Computed values

formula, space group, case, method, calculated band gap [eV], measured
Ba3ZnN2O, "P4/mmm, no. 123", -, TASK, 1.24, -
CuRu4Ni3, "P2/m, no. 10", -, vdW-DF3-opt2, 0.00, -
Mg3Sn2ZnO6, "P4mm, no. 99", -, HSE06+D3, 2.41, -
Ag2SnSe3, "Cmc21, no. 36", -, DFT-HSE06, 0.73, "Ag2SnSe3 (phase not stated): band gap 0.81 eV (293 K, photoelectric measurements)"
Sn6Ge5C, "P3m1, no. 156", -, vdW-DF-cx, 0.00, -
Cs2O, "R-3m, no. 166", lattice parameters set to Rb2O values, DFT-HSE06, 2.30, "Cs2O (phase not stated): band gap 2.0 eV (film, n-doped surface layer)"
LaGa2, "P6/mmm, no. 191", -1% uniaxial deformation along [1-100], DFT-HSE06, 0.00, "unstrained LaGa2 (P6/mmm): band gap 0 eV (a metal, no gap)"
MgVF6, C2/m, C2/m order with 56% unlike pairs, DFT-HSE06, 3.01, -
2H delafossite CuGaO2, -, "uniaxial [0001] strain of +2%, laterally clamped", mBJ, 1.22, unstrained CuGaO2 (delafossite): optical gap 3.6 eV (direct absorption edge)
Ga3Ge2, "R-3m, no. 166", lattice parameters set to Ga3Sn2 values, DFT-HSE06, 0.00, -
CaPt2Au4, "I4/mmm, no. 139", -2.4% uniaxial deformation along [110], r²SCAN+SOC, 0.00, -
Cs2UO4, "Cmmm, no. 65", +2% uniaxial deformation along [100], DFT-HSE06, 3.92, -
NbW3Se5Te3, "P3m1, no. 156", "uniaxial [0001] strain of +3%, laterally clamped", DFT-HSE06, 0.00, -
NaPbMnH6, F-43m, -, WC, 0.00, -
C10H8N2Te2, "P21/c, no. 14", -, DFT (LDA), 2.33, -
Cs2RbKCd4P4, "C2/m, no. 12", "(010) biaxial strain, ε = +1%", MS0, 0.59, -
Cu4ZnCdAl2Te8, "Amm2, no. 38", "(001) biaxial strain, ε = -0.5%", DFT-PBEsol, 0.00, -
Nb6CuAsP, "P-6, no. 174", "(0001) biaxial strain, ε = +2.4%", DFT-HSE06, 0.00, -
SrLa2Pd9, "R-3m, no. 166", -, DFT-r2SCAN, 0.00, -
GdGaO3, "Pm-3m, no. 221", -, TPSSh, 3.48, -
Ru3PtAl4, "R-3m, no. 166", "(0001) biaxial strain, ε = -0.75%", MVS, 0.00, -
InAl5P2As4, P3m1, -, DD-RSH-CAM, 1.40, -
K2CP2, I4/mmm, -, DFT-r2SCAN, 1.78, -
Cu4ZnSn, "C2/m, no. 12", -, DFT-r2SCAN, 0.00, -
GaAl3P3As, P3m1, -, PBEsol+D3(BJ), 1.39, -
FeTaNbO6, "Cm, no. 8", uud spin arrangement, DFT-HSE06, 2.88, -
Rb2SiAsP, "Ima2, no. 46", lattice parameters set to K2SiAsP values, DFT-r2SCAN, 1.46, -
graphite (C), "P63/mmc, no. 194", [11-20]–[0001] shear strain: +1.5%, rSCAN, 0.00, "unstrained C (graphite, P63/mmc): band gap 0.0 eV (0 K)"
CoNiAl12, "P-1, no. 2", -, DFT-HSE06, 0.00, -
W2Mo2Se3Te5, "P3m1, no. 156", -, r²SCAN+rVV10, 0.68, -
YFe2Ge2, "I4/mmm, no. 139", -, DFT-HSE06, 0.00, "band gap 0 eV (a metal, no gap)"
Zn6S2Te3Se, P1, at 4 GPa, DFT-HSE06, 2.42, -